We ran DFT-LDA on a neutral vacant strontium site (Va(Sr)) in Ga₂H₂Sr (P3̄m1) (40-atom cell) and found that its near-Fermi-level density of states (DOS, window half-width ≈ 0.4 eV) is 0.143 states/eV per atom.
We ran HSE on the magnesium germanium arsenide (110) surface (I4̄2d) (4.2 Å film) and found that its calculated direct band gap is 1.793 eV.
We ran r²SCAN on Y4BiSb3 (Pm-3m) and found that its Debye temperature from elastic constants is 263.5 K.
We ran r2SCAN+rVV10 on a neutral vacant tellurium site (Va(Te)) in GeSSnTe (R3m) (28-atom cell) and found that its average outward breathing displacement of the defect's nearest neighbours is -0.041 Å and its largest atomic shift in the host crystal is 0.725 Å.
When a nanosheet of AsGaP₂ (Cm) (1 layer) is calculated with PBE+D3(BJ) (remark: doubtful), the electron affinity (EA) is 5.16 eV.
When indium antimonide (Pmmn) is calculated with optB86b-vdW, the near-Fermi-level density of states (DOS, window half-width ≈ 0.2 eV) is 0.618 states/eV per atom and the avg. Fermi velocity vF is 8.079 10⁵ m/s.
When a substitutional silicon impurity at the antimony site (Si(Sb)) (site 3 of 3) in Al₂As₃In₄Sb₃ (P3m1) (1 in 9) is calculated with PBE+D3 (remark: doubtful: it includes the strain energy of another functional's geometry), the substitutional energy is 1.05 eV.
Measurements on HfO2 (phase not stated) find a band gap of 5.8 eV (approximate). When HfO2 (P42/nmc) is calculated with GGA-PBE, the calculated maximum gap around the Fermi energy is 4.732 eV and the calculated energy separation between the highest filled and lowest empty states is 4.732 eV.
When a substitutional titanium impurity at the tantalum site (Ti(Ta)) in MoTaW (I4mm) (1 in 9) is calculated with DFT-LDA, the near-Fermi-level density of states (DOS, window half-width ≈ 0.4 eV) is 0.493 states/eV per atom.
When the Al₇Co (110) surface (P2/m) (7.2 Å film) is calculated with r²SCAN (remark: doubtful), the near-Fermi-level density of states (DOS, window half-width ≈ 0.2 eV) is 0.534 states/eV per atom.
We ran GGA-PBEsol on a neutral vacant titanium site (Va(Ti)) (site 1 of 3) in HfN₆Ti₃Zr₂ (P1) (36-atom cell) and found that its near-Fermi-level density of states (DOS, window half-width ≈ 0.4 eV) is 0.332 states/eV per atom.
We ran r²SCAN on the InO₃Sc (112̄0) surface (R3̄) (10.7 Å film) and found that its electron affinity (EA) is 4.00 eV.
When Ge₂SbV (R3m) is calculated with PET-MAD-S 1.6 (machine-learned potential), the lowest Γ-point phonon frequency excluding acoustic modes (imaginary reported as negative) is 79.59 1/cm.
We ran GGA-PBE on In₂LiNaTe₄ (I422) (remark: doubtful: it includes the strain energy of another functional's geometry) and found that its E_f is -0.52 eV/atom.
When a neutral Ge-on-Sb antisite in GeSb2Se4 (R-3m) (under +1.5% of biaxial strain in the (0001) plane (on the ordered crystal's own axes), 28-atom cell) is calculated with GGA-PBEsol, the near-Fermi-level density of states (DOS, window half-width ≈ 0.4 eV) is 0.346 states/eV per atom.
In the lab, GaSe (P63/mmc) shows a volume of 24.13 Å³/atom (diffraction). We ran PBE+D3(BJ) on γ-gallium selenide (R3m) and found that its average volume per atom is 24.4 Å^3/atom.
We ran DFT-LDA on a substitutional cerium impurity at the silicon site (Ce(Si)) (6-fold site) in GeN₄Si₂ (R3m) (1 in 8) and found that its unit-cell edge length a is 5.717 Å, its length of lattice vector c is 13.98 Å, its mean distance between the dopant and its 6 nearest neighbours is 2.185 Å and its ΔV_atom/V_atom is 7.843 %.
When the As₂Hf₃S₃ (101̄0) surface (P6̄2m) (12.4 Å film) is calculated with GGA-PBE (remark: doubtful), the near-Fermi-level density of states (DOS, window half-width ≈ 0.2 eV) is 0.120 states/eV per atom.
We ran PBE+D3(BJ) on a nanosheet of 1T-hafnium disulfide (P3̄m1) (2 layers) and found that its cleaving energy is 0.42 J/m^2.
When the CGeSi₄ (112̄0) surface (P3m1) (3.6 Å film) is calculated with GGA-PBEsol, the electron affinity (EA) is 4.40 eV.
As measured, NbN (phase not stated) has a work function of 3.92 eV. When the WC-type niobium nitride (112̄0) surface (8.9 Å film) is calculated with vdW-DF, the workfunction is 3.75 eV.
When the alpha-manganese telluride (112̄0) surface (4.2 Å film) is calculated with GGA-PBE (remark: not the ground state), the γ_surf is 0.20 J/m^2.
We ran rev-vdW-DF2 on the (110) surface of B2 NiMn (Pm-3m) (10.3 Å film) and found that its workfunction is 4.81 eV.
When the (101) surface of Nb4CoSi (P4/mcc) (3.9 Å film) is calculated with r²SCAN (remark: doubtful: it includes the strain energy of another functional's geometry), the γ_surf is 2.45 J/m^2.
When a neutral vacant molybdenum site (Va(Mo)) (site 1 of 2) in Mo₃N₄W (P6̄m2) (32-atom cell) is calculated with LAK, the near-Fermi-level density of states (DOS, window half-width ≈ 0.4 eV) is 0.341 states/eV per atom.
When a nanosheet of MgO₃Sn₂ (Cmme) (2 layers) is calculated with r2SCAN+D3(BJ), the valence band maximum below the vacuum level is 4.27 eV.
We ran r²SCAN on a nanosheet of MoNbS₄ (Cm) (1 layer) and found that its workfunction is 6.16 eV.
When a nanosheet of silicon disulfide (P2₁/c) (3 layers) is calculated with HSE, the calculated bandgap is 4.18 eV.
When the gamma''-NbNi₃ (100) surface (I4/mmm) (7.2 Å film) is calculated with SevenNet-l3i5 (machine-learned potential), the γ_surf is 1.92 J/m^2.
When Y2PtPdBi2 (R3m) is calculated with PET-MAD-S 1.6 (machine-learned potential), the average volume per atom is 24.9 Å^3/atom.
When tin monoxide (Pmn2₁) is calculated with rev-vdW-DF2, the hole effective mass (harmonic mean over directions) is 0.879 mₑ.
We ran PW91 on a (0001)-cut slab of Al₃Ni₂ (about 10 Å thick, with Pt for the outermost Al) and found that its near-Fermi-level density of states (DOS, window half-width ≈ 0.2 eV) is 0.504 states/eV per atom.